crystal	symmetry	system	theory	volume [Å³/atom]	measured
tetragonal beryllium monoxide	P42/mnm	ε_[110] = +2%, uniaxial	DFT (r2SCAN)	7	unstrained BeO (P42/mnm): volume 6.97 Å³/atom (diffraction)
CaLa2Ga3	P4/mmm	-	BLYP	28	-
Ta2WTiC4	Cmmm	-	DFT (PBEsol)	11	-
cubic SrLaPdIn	F-43m	-	r2SCAN-L	29	-
hexagonal YFBr2	P63/mmc	-	DFT (LDA)	22	-
rhombohedral Sc2PbSnO6	R3	+1% (0001) biaxial strain	SevenNet-l3i5 (machine-learned potential)	14	-
trigonal Au9CdIn2	P-3m1	-	DFT (PBEsol)	18	-
triclinic LiSe	P-1	-	DFT (PBEsol)	20	-
tetragonal LuHf2NbO8	I-4	-	r2SCAN+rVV10	11	-
monoclinic CsKSn2O3	C2	-	DFT (PBEsol)	23	-
tetragonal Pt2Pd	I4/mmm	-	DFT (r2SCAN)	15	-
cubic rhenium(VI) oxide	-	-	HSEsol	13	volume 13.02 Å³/atom (diffraction)